First-principles data

With DFT-LDA, we obtain for K2SCl6 [Fm-3m] a calculated Eg (direct) of 2.100 eV. With r2SCAN meta-GGA, we obtain for Ag2CdGeSe3Te [Cm] (+0.8% (010) biaxial strain) (remark: doubtful: the gap is so narrow that the bands may be crossed or inverted) a calculated Eg (direct) of 0.131 eV. Calculations on Sr2LaTaO6 [C2/m] with HSE06 hybrid DFT yield a calculated Eg (direct) of 5.434 eV. Calculations on BaPdO3 [P6322] (constrained to the CaPdO3 lattice) with HSE06 hybrid DFT yield a calculated Eg (direct) of 3.548 eV. Calculations on ordered InP0.4As0.6 [Cm] with r2SCAN meta-GGA yield a calculated Eg (direct) of 0.423 eV. Experimentally, InP0.4As0.6 (alloy, F-43m) has a band gap of 0.79 eV (film, 77 K, photoluminescence). Calculations on ordered Sc0.5In0.25Ga0.25N [R-3m] with HSE12 yield a calculated Eg (direct) of 3.927 eV. With DD-r2SCANH, we obtain for barium carbonate (BaCO3) [Ama2] a calculated Eg (direct) of 8.136 eV. Calculations on BAl4Sb5 [I-4] with r2SCAN meta-GGA yield a calculated Eg (direct) of 1.832 eV. Calculations on Cd2HgBe2Te5 [R3m] with HSE06 hybrid DFT yield a calculated Eg (direct) of 1.468 eV. With evGW0@PBEsol, we obtain for zinc aluminum selenide (ZnAl2Se4) [P-42m] a calculated Eg (direct) of 3.471 eV. When ZnAl2Se4 (I-4) is measured, the band gap is 3.5 eV (single crystal, 298 K). With HSE06 hybrid DFT, we obtain for B6Sb5P [P31m] (+4.5% shear strain between [11-20] and [0001]) a calculated Eg (direct) of 1.606 eV. Calculations on silicon(IV) sulfide (SiS2) [Pnnm] with HISS yield a calculated Eg (direct) of 2.539 eV.